| Compound | Space group | Case | Functional | Remark | Result | lab value |
|---|---|---|---|---|---|---|
| NaHgPO4 | Cmcm, #63 | As(O) (site 2 of 2), 1 of 16 replaced | r2SCANh | - | calculated max. energy gap near EF 1.956 eV; calculated gap between the highest occupied and lowest unoccupied levels 1.956 eV; total magnetic moment per cell 1 μ_B; maximum spin magnetic moment on a single atom 0.405 μ_B | - |
| alpha-PbO2-type GeO2 | - | Pd(Ge), 1 of 8 replaced | WC | - | calculated max. energy gap near EF 1.686 eV; calculated gap between the highest occupied and lowest unoccupied levels 1.686 eV | undoped GeO2 (amorphous): optical gap = 5.6 eV (absorption edge, fused glass) |
| Tl2PdBr4 | P4/mmm, #123 | Br(Tl)⁰, cell size N_atoms = 28 | DFT-HSE06 | doubtful: the moment doesn't fit the electron count, so bands are partly filled on this k-mesh | calculated max. energy gap near EF 1.042 eV; calculated gap between the highest occupied and lowest unoccupied levels 0.000 eV; total magnetic moment per cell 1.757 μ_B; maximum spin magnetic moment on a single atom 0.957 μ_B | - |
| BaSnNb2O8 | P-1, #2 | - | DFT-PBEsol | - | calculated max. energy gap near EF 4.095 eV; calculated gap between the highest occupied and lowest unoccupied levels 4.095 eV | - |
| Rb2KNbO4 | I-42m | neutral K-on-Rb antisite, 40-atom cell | DFT-HSE06 | - | calculated max. energy gap near EF 4.710 eV; calculated gap between the highest occupied and lowest unoccupied levels 4.710 eV | - |
| NaInGe2O6 pyroxene | - | - | r2SCAN0 | - | calculated max. energy gap near EF 5.764 eV; calculated gap between the highest occupied and lowest unoccupied levels 5.764 eV | - |
| KGaPH | P3m1, #156 | As(P), 1 of 9 replaced | vdW-DF-cx | - | calculated max. energy gap near EF 1.790 eV; calculated gap between the highest occupied and lowest unoccupied levels 1.790 eV | - |
| ordered Zr0.5Ti0.5GeO4 | Cm, #8 | V(Ge)⁰ (6-fold site), cell size N_atoms = 36 | DD-r2SCANH | doubtful | calculated max. energy gap near EF 1.639 eV | - |
| TiO2 | I4/m | N substituting for O (2-fold site), 1 in 24 | DFT-r2SCAN | - | calculated max. energy gap near EF 1.065 eV; calculated gap between the highest occupied and lowest unoccupied levels 1.065 eV | undoped TiO2 (phase not stated): band gap = 3.2 eV (pure) |
| Y2ZnO4 | C2/m | - | DFT-HSE06 | - | calculated max. energy gap near EF 4.660 eV; calculated gap between the highest occupied and lowest unoccupied levels 4.660 eV | - |
| K2H2FeOF5 | C2/c | - | DFT-r2SCAN | - | calculated max. energy gap near EF 2.582 eV; calculated gap between the highest occupied and lowest unoccupied levels 2.582 eV | - |
| ordered Cd0.625Hg0.375S0.5Se0.5 | R3m, #160 | - | B3LYP | - | calculated max. energy gap near EF 0.911 eV; calculated gap between the highest occupied and lowest unoccupied levels 0.911 eV | - |
| stannite Cu2CdSiTe4 | I-42m | Bi substituting for Cu, 1 in 8 | r2SCAN+D4 | - | calculated max. energy gap near EF 0.524 eV; calculated gap between the highest occupied and lowest unoccupied levels 0.000 eV | - |
| MgHg3Zn2S6 | Cm, #8 | Ga(Zn) (site 1 of 2), 1 of 6 replaced | DFT-HSE06 | - | calculated max. energy gap near EF 1.496 eV; calculated gap between the highest occupied and lowest unoccupied levels 0.000 eV | - |
| BaCoP2O7 | P-1, #2 | N(O) (site 2 of 7), with 3.57% nitrogen | DFT-HSE06 | - | calculated max. energy gap near EF 2.885 eV; calculated gap between the highest occupied and lowest unoccupied levels 2.885 eV; total magnetic moment per cell 13 μ_B; maximum spin magnetic moment on a single atom 2.913 μ_B | - |
| BiSb3S6 | P2_1/m, #11 | - | HSEsol | - | calculated max. energy gap near EF 1.329 eV; calculated gap between the highest occupied and lowest unoccupied levels 1.329 eV; G_Hill 18.34 GPa; E_Hill 46.16 GPa; Poisson's ratio from the Hill-averaged bulk and shear moduli 0.258 | - |
| orthorhombic SiS2 | Ibam, #72 | Rh(Si), with 25% rhodium | DFT-HSE06 | doubtful | calculated max. energy gap near EF 1.224 eV | - |
| Hg3Zn4Te7 | P1, #1 | Ga(Zn) (site 2 of 4), 1 of 8 replaced | DFT-HSE06 | - | calculated max. energy gap near EF 0.673 eV; calculated gap between the highest occupied and lowest unoccupied levels 0.000 eV | - |
| BaCaGe | Pnma, #62 | Mg(Ca), 1 of 8 replaced | HISS+SOC | - | calculated max. energy gap near EF 0.774 eV; calculated gap between the highest occupied and lowest unoccupied levels 0.774 eV | - |
| CaSn4Se5 | Immm | - | DFT-HSE06 | - | calculated max. energy gap near EF 0.336 eV; calculated gap between the highest occupied and lowest unoccupied levels 0.336 eV | - |
| Na3GaF6 | R-3 | neutral F interstitial, 30-atom cell | DD-RSH-CAM | doubtful | calculated max. energy gap near EF 9.899 eV | - |
| ordered In0.125Al0.875P0.5As0.5 | Pm, #6 | As(i)⁰, cell size N_atoms = 32 | DFT-r2SCAN | - | calculated max. energy gap near EF 0.219 eV; calculated gap between the highest occupied and lowest unoccupied levels 0.000 eV | - |
| YInGeS4 | P2_1, #4 | Zr(Y), 1 of 4 replaced | GW (G₀W₀@r2SCAN) | - | calculated max. energy gap near EF 1.716 eV; calculated gap between the highest occupied and lowest unoccupied levels 0.848 eV | - |
| Ga2SeTe2 | Cc | Cl substituting for Se, 1 in 6 | PBEsol+D3 | - | calculated max. energy gap near EF 0.518 eV; calculated gap between the highest occupied and lowest unoccupied levels 0.000 eV | undoped Ga2SeTe2 (defect zincblende with ordered vacancy planes, F-43m): band gap = 1.22 eV (optical transmission and reflectance) |